DFT results

La3AgSnS7 in P63, Br substituting for S (site 3 of 3), 1 in 28
functional: DFT-HSE06
remark: doubtful: a missing or small moment may come from starting with too little spin, or none
calculated largest gap near E$_F$: 2.493 eV
calculated HOMO-LUMO energy gap ΔE$_{HL}$: 0.000 eV

rhombohedral InGaAl₃Sb₅ in No. 160, Sn_Sb (site 3 of 5), 1 in 20
functional: DFT-HSE06
calculated largest gap near E$_F$: 0.772 eV
calculated HOMO-LUMO energy gap ΔE$_{HL}$: 0.000 eV

Y$_2$LuScO$_6$ in P$\bar{6}$m2, N on the O site ($\mathrm{N_{O}}$) (next to 3 Lu), 1 in 18
functional: GAM
calculated largest gap near E$_F$: 1.871 eV
calculated HOMO-LUMO energy gap ΔE$_{HL}$: 1.045 eV

MgZn5SSe5 in Pm
functional: GW (G0W0 from r2SCAN)
calculated largest gap near E$_F$: 2.980 eV
calculated HOMO-LUMO energy gap ΔE$_{HL}$: 2.980 eV

KNiIrCl$_6$ in P312
functional: DFT-r2SCAN
calculated largest gap near E$_F$: 1.821 eV
calculated HOMO-LUMO energy gap ΔE$_{HL}$: 1.821 eV

α-PbO2-type GeO2 in Pbcn, Se substituting for O, 1 in 16
functional: GW (G0W0 from r2SCAN)
calculated largest gap near E$_F$: 2.259 eV
calculated HOMO-LUMO energy gap ΔE$_{HL}$: 2.259 eV
measured: undoped GeO2 (rutile, P42/mnm): band gap = 4.68 eV (10 K, optical absorption)

K4AuCl3 in Pm-3m, Se substituting for Cl, 1 in 12
functional: r2SCAN+D4
calculated largest gap near E$_F$: 3.503 eV
calculated HOMO-LUMO energy gap ΔE$_{HL}$: 0.000 eV

MgZrTiO$_5$ in Cmc2$_1$, Nb on the Ti site ($\mathrm{Nb_{Ti}}$), 1 in 6
functional: DFT-HSE06
calculated largest gap near E$_F$: 4.170 eV
calculated HOMO-LUMO energy gap ΔE$_{HL}$: 0.403 eV
maximum local spin moment: 0.434 Bohr magnetons

thortveitite-type indium digermanate, Ag on the Ge site ($\mathrm{Ag_{Ge}}$), 1 in 6
functional: DFT-HSE06
calculated largest gap near E$_F$: 1.610 eV
calculated HOMO-LUMO energy gap ΔE$_{HL}$: 1.610 eV
total magnetic moment per cell: 1 Bohr magnetons
maximum local spin moment: 0.586 Bohr magnetons
measured: undoped In2Ge2O7 (C2/m): band gap = 4.43 eV

MgHgZn$_2$S$_4$ in R3m, I on the S site ($\mathrm{I_{S}}$) (next to 1 Hg and 3 Mg), 1 in 16
functional: r2SCAN+D4
calculated largest gap near E$_F$: 1.027 eV
calculated HOMO-LUMO energy gap ΔE$_{HL}$: 0.000 eV

Ba$_2$MnS$_3$ in Pnma
functional: DFT-r2SCAN
remark: not the ground state
calculated largest gap near E$_F$: 1.770 eV
calculated HOMO-LUMO energy gap ΔE$_{HL}$: 1.770 eV

y-YPS, H on the O site ($\mathrm{H_{O}}$) (site 5 of 5), 1 in 28
functional: DFT-HSE06
calculated largest gap near E$_F$: 4.061 eV
calculated HOMO-LUMO energy gap ΔE$_{HL}$: 2.079 eV
total magnetic moment per cell: 1 Bohr magnetons
maximum local spin moment: 0.093 Bohr magnetons

CaCu3O4 in Cmmm, Y substituting for Ca, 1 in 4
functional: DFT-HSE06
remark: doubtful: the moment doesn't fit the electron count, so bands are partly filled on this k-mesh
calculated largest gap near E$_F$: 2.128 eV
calculated HOMO-LUMO energy gap ΔE$_{HL}$: 0.000 eV
total magnetic moment per cell: 4.5 Bohr magnetons
maximum local spin moment: 0.632 Bohr magnetons

Al$_2$O$_3$ (aluminum(III) oxide) in Pbcn, P on the Al site ($\mathrm{P_{Al}}$), 1 in 16
functional: HSE12s
calculated largest gap near E$_F$: 5.451 eV
calculated HOMO-LUMO energy gap ΔE$_{HL}$: 5.451 eV
measured: undoped Al2O3 (α, R-3c): band gap = 8.7 eV (single crystal)

La$_3$ScO$_6$ in Amm2, F on the O site ($\mathrm{F_{O}}$) (next to 2 Sc), 1 in 18
functional: DFT-PBEsol
calculated largest gap near E$_F$: 3.462 eV
calculated HOMO-LUMO energy gap ΔE$_{HL}$: 0.000 eV

PdSe$_6$Br$_2$ in P$\bar{1}$, neutral Se vacancy defect ($\mathrm{v_{Se}}$) (site 3 of 3), 27-atom cell
functional: mBEEF
calculated largest gap near E$_F$: 1.026 eV
calculated HOMO-LUMO energy gap ΔE$_{HL}$: 1.026 eV